First-principles data

crystal; space group; system; functional; calculated lowest direct band-gap energy E_dir [eV]; lab value
SrCaZr2O6 (strontium calcium zirconium oxide); I-42m; -; GGA-PBE; 3.785; -
Ge2P2Te5; P-3m1; -; HSE06@PBE; 0.465; -
SiGe3; P-6m2; -; HSE; 0.863; -
HgBiSe2S; -; sheet; HSE06@PBE; 1.582; -
antifluorite Li2Se; Fm-3m; -; r2SCAN+D3(BJ); 4.107; -
orthorhombic KNbO3; -; +0.75% shear deformation between [100] and [010]; PBE0; 4.972; -
WMoSeTe3; P3m1; -2.4% isotropic strain within the (0001) plane; HSE; 1.387; -
stishovite (SiO2); P42/mnm; -; HSEsol; 7.166; optical gap 8.75 eV (single crystal, 290 K, optical absorption threshold)
beta-K2SO4-type Ba2SiO4; -; -; GGA-PBEsol; 4.850; -
SnSSe; C2/m; +2% uniaxial strain along [010]; PBEsol0; 2.079; -
AgYTe2 (silver yttrium telluride); P-4m2; under 1 GPa; r²SCAN; 2.252; -
NaNbO3 (sodium niobium oxide); R3m; -; HSE; 4.758; NaNbO3 (Pbcm): smallest direct gap 4.45 eV (295 K, spectroscopic ellipsometry)
α-Ga4GeO8; -; -; PBE0@PBE; 4.838; -
HfZrBr4Cl4; P2; +3% [100] uniaxial strain, lateral dimensions fixed; HSE06@PBE; 4.410; -
Ga2AlPAs2; P3m1; -; SCAN; 1.337; -
KInS2 (potassium indium sulfide); R-3m; -; PBE0@PBE; 3.547; -